DFT results

[DFT (PBEsol)] FeCoMnNi (Pmmm): ρ_calc = 9.145 g/cm^3, nearest-neighbor distance averaged over all atoms = 2.442 angstrom, cell length a = 3.452 angstrom, b-axis length = 3.454 angstrom, lattice parameter c = 3.478 angstrom, ⟨d_NN⟩ (Mn site, 12-fold coordination) = 2.448 angstrom
[DFT (r2SCAN)] MgCu3O4 (Amm2): ρ_calc = 4.806 g/cm^3, nearest-neighbor distance averaged over all atoms = 1.937 angstrom, cell length a = 3.158 angstrom, b-axis length = 7.762 angstrom, lattice parameter c = 7.864 angstrom, ⟨d_NN⟩ (Cu site, 4-fold coordination) = 1.956 angstrom
[DFT (LDA)] Zn2SSe (R3m): ρ_calc = 4.982 g/cm^3, nearest-neighbor distance averaged over all atoms = 2.326 angstrom, cell length a = 3.847 angstrom, lattice parameter c = 18.87 angstrom, ⟨d_NN⟩ (Zn site, 4-fold coordination) = 2.357 angstrom
[DFT (PBE)] W3Ta2N5 (P-6m2): ρ_calc = 15.40 g/cm^3, nearest-neighbor distance averaged over all atoms = 2.206 angstrom, cell length a = 2.908 angstrom, lattice parameter c = 14.48 angstrom, ⟨d_NN⟩ (Ta site, 6-fold coordination) = 2.222 angstrom
[DFT (r2SCAN)] Hg2TeS (R-3m): ρ_calc = 9.422 g/cm^3, nearest-neighbor distance averaged over all atoms = 2.867 angstrom, cell length a = 4.090 angstrom, ⟨d_NN⟩ (Hg site, 6-fold coordination) = 2.916 angstrom
[DFT (PBE)] ordered In0.5Al0.5As0.5Sb0.5 (Pmm2): ρ_calc = 4.737 g/cm^3, nearest-neighbor distance averaged over all atoms = 2.617 angstrom, cell length a = 4.348 angstrom, b-axis length = 4.398 angstrom, lattice parameter c = 6.205 angstrom, ⟨d_NN⟩ (Al site, 4-fold coordination) = 2.613 angstrom
[DFT (PBEsol)] ordered Ta0.5Nb0.5P (C2), Imm2-ordered: ρ_calc = 8.997 g/cm^3, nearest-neighbor distance averaged over all atoms = 2.513 angstrom
[DFT (PBE)] Pb2Mn2Ca (I4/mmm), AFM, alternating (110) planes: ρ_calc = 7.482 g/cm^3, nearest-neighbor distance averaged over all atoms = 2.910 angstrom
[DFT (PBE)] WSi3O8 (C2/m): ρ_calc = 6.137 g/cm^3, nearest-neighbor distance averaged over all atoms = 1.821 angstrom, cell length a = 8.618 angstrom, b-axis length = 5.746 angstrom, lattice parameter c = 4.330 angstrom, lattice angle β of the conventional cell = 91.51 °
[DFT (PBE)] GaInTe3 (R32): ρ_calc = 6.083 g/cm^3, nearest-neighbor distance averaged over all atoms = 2.871 angstrom, cell length a = 7.357 angstrom, lattice parameter c = 19.82 angstrom, ⟨d_NN⟩ (Te site, 4-fold coordination) = 2.944 angstrom
[DFT (PBEsol)] ordered Al0.5Ga0.5N (Cm): ρ_calc = 4.745 g/cm^3, nearest-neighbor distance averaged over all atoms = 1.905 angstrom, cell length a = 11.55 angstrom, b-axis length = 3.148 angstrom, lattice parameter c = 7.457 angstrom, lattice angle β of the conventional cell = 105.0 °
[DFT (PBE)] Ti2GaCuSe6 (P4/mmm): ρ_calc = 4.787 g/cm^3, nearest-neighbor distance averaged over all atoms = 2.667 angstrom, cell length a = 4.974 angstrom, lattice parameter c = 9.854 angstrom, ⟨d_NN⟩ (Se site, 2-fold coordination) = 2.488 angstrom
[DFT (PBEsol)] ScGa2Al3N6 (P3m1): ρ_calc = 4.249 g/cm^3, nearest-neighbor distance averaged over all atoms = 1.926 angstrom, cell length a = 3.172 angstrom, lattice parameter c = 15.67 angstrom, ⟨d_NN⟩ (Ga site, 4-fold coordination) = 1.945 angstrom
[DFT (PBEsol)] TeMoO6 (P21/m): ρ_calc = 4.850 g/cm^3, nearest-neighbor distance averaged over all atoms = 1.853 angstrom, cell length a = 3.845 angstrom, b-axis length = 5.336 angstrom, lattice parameter c = 10.66 angstrom, lattice angle β of the conventional cell = 90.11 °
[DFT (PBEsol)] iron platinum (Pm-3m): ρ_calc = 15.20 g/cm^3, nearest-neighbor distance averaged over all atoms = 2.611 angstrom, cell length a = 3.015 angstrom, ⟨d_NN⟩ (Pt site, 8-fold coordination) = 2.611 angstrom [lab value: FePt (tetraferroplatinum, P4/mmm): density 15.07 g/cm³]
[PBE+D3(BJ)] AgTi3Se6 (P-3m1): ρ_calc = 5.993 g/cm^3, nearest-neighbor distance averaged over all atoms = 2.575 angstrom, cell length a = 3.525 angstrom, lattice parameter c = 18.68 angstrom, ⟨d_NN⟩ (Ag site, 6-fold coordination) = 2.805 angstrom
[DFT (PBEsol)] FeRuCo6Si8 (R3): ρ_calc = 6.982 g/cm^3, nearest-neighbor distance averaged over all atoms = 2.288 angstrom, cell length a = 6.274 angstrom, lattice parameter c = 15.39 angstrom, ⟨d_NN⟩ (Ru site, 13-fold coordination) = 2.575 angstrom
[DFT (PBEsol)] NiAs-type cobalt arsenide: ρ_calc = 8.403 g/cm^3, nearest-neighbor distance averaged over all atoms = 2.376 angstrom, cell length a = 3.514 angstrom, lattice parameter c = 4.948 angstrom, shortest Co nearest-neighbor distance = 2.376 angstrom [lab value: CoAs (modderite, Pnma): density 8.28 g/cm³ (calculated from X-ray cell)]
[rev-vdW-DF2] Cr4OS3I4 (Pmm2): ρ_calc = 4.746 g/cm^3, nearest-neighbor distance averaged over all atoms = 2.417 angstrom, cell length a = 3.608 angstrom, b-axis length = 4.555 angstrom, lattice parameter c = 17.62 angstrom, ⟨d_NN⟩ (I site, 2-fold coordination) = 2.697 angstrom
[DFT (PBEsol)] NaIO2Br2 (Cmcm): ρ_calc = 3.631 g/cm^3, nearest-neighbor distance averaged over all atoms = 2.195 angstrom, cell length a = 9.018 angstrom, b-axis length = 7.767 angstrom, first-shell ⟨d⟩ at the Br site = 2.727 angstrom
[rVV10] GaScBN3 (Amm2): ρ_calc = 3.965 g/cm^3, nearest-neighbor distance averaged over all atoms = 1.703 angstrom, cell length a = 5.552 angstrom, b-axis length = 2.951 angstrom, lattice parameter c = 17.13 angstrom, ⟨d_NN⟩ (Sc site, 3-fold coordination) = 2.033 angstrom
[DFT (PBE)] titanium monosulfide (P-6m2): ρ_calc = 4.460 g/cm^3, nearest-neighbor distance averaged over all atoms = 2.480 angstrom, cell length a = 3.267 angstrom, lattice parameter c = 3.220 angstrom, shortest Ti nearest-neighbor distance = 2.480 angstrom [lab value: a = 3.287, c = 3.21 Å (powder); TiS (rhombohedral, high temperature form): density 4.5 g/cm³]
[DFT (r2SCAN)] cubic lead titanate, optimization started from an orthorhombic Pmmm cell: ρ_calc = 8.230 g/cm^3, nearest-neighbor distance averaged over all atoms = 2.133 angstrom, cell length a = 3.940 angstrom, shortest Pb nearest-neighbor distance = 2.786 angstrom [lab value: a = 3.97 Å (cubic); PbTiO3 (macedonite, tetragonal, P4mm): density 7.82 g/cm³ (natural mineral)]
[DFT (PBE)] AgHf2 (Cmmm): ρ_calc = 12.54 g/cm^3, nearest-neighbor distance averaged over all atoms = 3.023 angstrom, cell length a = 4.314 angstrom, b-axis length = 13.09 angstrom, lattice parameter c = 4.361 angstrom